First-principles data

- ordered IrGa0.75Al0.25 (space group Im-3m, No. 229), V_Ir^×, under iridium-rich conditions: r2SCAN meta-GGA defect formation energy -0.21 eV
- PtIn(0001) surface (space group P6/mmm, No. 191): r2SCAN meta-GGA work function 4.31 eV
- MnFe2B3 (space group Pmma, No. 51): r2SCAN meta-GGA largest atomic moment 2.71 μB, magnetisation 0.00 T, size of the spin polarisation at Fermi level 0.00 %, lead of parallel spins over the best other order -20 meV per magnetic atom
- TlIn(BO3)2 (space group R32, No. 155): HSE06 hybrid DFT energy of formation -1.85 eV per atom
- Be4HfN4 (space group R3m, No. 160): r2SCAN meta-GGA shear modulus 119 GPa, Young's modulus 300 GPa
- CsMgBi (space group Cmcm, No. 63): HSE06 with spin-orbit coupling excess of the least direct gap over the band gap by HSE06 with spin-orbit coupling 0.00 eV, narrowing of HSE06's band gap by spin-orbit coupling 0.59 eV
- ScPt (space group P63/mmc, No. 194): r2SCAN meta-GGA density 9.97 g/cm³, energy above competing phases 98 meV/atom, cohesive energy 6.08 eV/atom, states at Fermi level 0.45 per eV per atom
- lead(II) bromide (PbBr2) (space group P-3m1, No. 164): HSE06 hybrid DFT calculated band gap 3.25 eV [measured: PbBr2 (Pnma): band gap = 4.1 eV (8 K, two-photon excitation spectroscopy)]
- RbNaSm2O4 (space group P63/mmc): r2SCAN meta-GGA energy of formation -2.89 eV per atom
- Bi2Zr5O13 (space group P21/c, No. 14): r2SCAN meta-GGA calculated least direct gap 3.00 eV
- Ni3In2Sb (space group P-6m2): r2SCAN meta-GGA net moment 0.00 μB per atom
- Ag16BiAl7B8Se32 (space group P1, No. 1): r2SCANh net moment 0.00 μB per atom